First-principles data

Within DFT-PBEsol, rock-salt CdS is found to have a volume of 20 Å³ per atom. As measured, CdS (F-43m) has a volume of 24.81 Å³/atom (diffraction). ZrMoGe2 (space group R-3m) was studied in DFT-PBEsol, where its theoretical band gap equals 0.0 eV. AlBAs2 (space group R3m) was studied in PBE+D3, where its electron effective mass equals 0.13 electron masses. Within DFT-PBEsol, PdS (space group P4_2/mmc) is found to have a volume of 18 Å³ per atom. Experiment gives PdS (P42/m) a volume of 17.08 Å³/atom (diffraction). GeC (space group R-3m) was studied in GLLB-SC, where its electron effective mass equals 0.31 electron masses. Within DFT-PBEsol, RhPtAl2 (space group P4/mmm) is found to have a lowest optical phonon at the zone centre (negative if imaginary) of 104.2 cm⁻¹. Within DFT-PBEsol, zinc-blende ZnSe (+2% biaxial strain in the (111) plane, other dimensions held) is found to have a lowest optical phonon at the zone centre (negative if imaginary) of 194.4 cm⁻¹. chalcopyrite AgGaSe2 (space group I-42d) was studied in vdW-DF-C09, where its theoretical smallest direct gap equals 0.293 eV. As measured, it has a band gap of 1.83 eV. Within DFT-PBE, Rb (space group Fm-3m) is found to have a density of states within about 0.2 eV of the Fermi level of 0.900 states/eV per atom and a mean Fermi velocity of 7.180 10⁵ m/s. Within DFT-PBEsol, NaTl-type LiZn (space group Fd-3m) is found to have a phonon-limited resistivity at 300 K of 7 μΩ cm. Within PBE+SOC, Heusler TiRu2Al (on the lattice of WRu2Al) is found to have a density of states within about 0.2 eV of the Fermi level of 0.887 states/eV per atom and a mean Fermi velocity of 3.250 10⁵ m/s. Sr2NH (space group R-3m) (+2.4% uniaxial strain along [11-20], other dimensions held) was studied in vdW-DF-cx, where its energy relative to the unstrained cell equals 3.706 meV/atom and its uniaxial stress, positive in tension equals 2.472 GPa. YGaN2 (space group P3m1) was studied in PET-OMat-S (machine-learned potential), where its formation energy equals -0.9 eV per atom. Within DFT-PBE, MoSb (space group P-6m2) is found to have a density of states within about 0.2 eV of the Fermi level of 0.513 states/eV per atom and a mean Fermi velocity of 4.933 10⁵ m/s. TaMo2 (space group I4/mmm) was studied in DFT-PBEsol, where its density of states within about 0.2 eV of the Fermi level equals 0.429 states/eV per atom, its mean Fermi velocity equals 7.964 10⁵ m/s, its shear modulus (Hill average) equals 116.5 GPa, its Young's modulus (Hill average) equals 304.1 GPa, its elastic constant C11 equals 456.7 GPa and its elastic constant C12 equals 161.8 GPa. HfNiSi (space group F-43m) was studied in PET-OMat-S (machine-learned potential), where its formation energy equals -0.8 eV per atom. Li2PdO2 (space group Immm) (-2.25% uniaxial strain along [010]) was studied in DFT-PBEsol, where its electron effective mass equals 0.81 electron masses. ordered Sc0.5In0.5N (space group R3m) was studied in DFT-PBEsol, where its electron effective mass equals 0.20 electron masses. Within revTPSS, AlB2N2P (space group I-4m2) is found to have a formation energy of -0.6 eV per atom. Within DFT-PBEsol, YLuCo6B4 (space group P6/mmm) is found to have a density of states within about 0.4 eV of the Fermi level of 0.642 states/eV per atom, a shear modulus (Hill average) of 134.4 GPa, a Young's modulus (Hill average) of 337.4 GPa, an elastic constant C11 of 417.3 GPa, an elastic constant C12 of 108.4 GPa and an elastic constant C13 of 170.5 GPa. AlB2-type NbB2 (space group P6/mmm) was studied in DFT-r2SCAN, where its resistivity times mean free path, ρλ (in the basal plane) equals 6.113 10⁻¹⁶ Ω m² and its resistivity times mean free path, ρλ (along c) equals 5.855 10⁻¹⁶ Ω m². Within Vashishta (force field), zinc-blende InP (-2.4% uniaxial strain along [110]) is found to have a volume of 25 Å³ per atom. In experiments on unstrained InP (F-43m), the volume is 25.27 Å³/atom (diffraction). Within DFT-PBEsol, zinc-blende ZnS (space group F-43m) (at 3 GPa) is found to have a mean lattice thermal conductivity at 300 K of 45.35 W/(m K) and a mean lattice thermal conductivity at 300 K with a single isotope of each element of 54.38 W/(m K). When ZnS (zincblende, F-43m) at ambient pressure is measured, the thermal conductivity is 0.26 W/(cm K), or 26 W/(m K) (300 K). rock-salt HgS (space group Fm-3m) was studied in DFT-PBE, where its theoretical band gap equals 0.0 eV. In the lab, HgS (phase not stated) shows a band gap of 2.0 eV (pigment vermilion).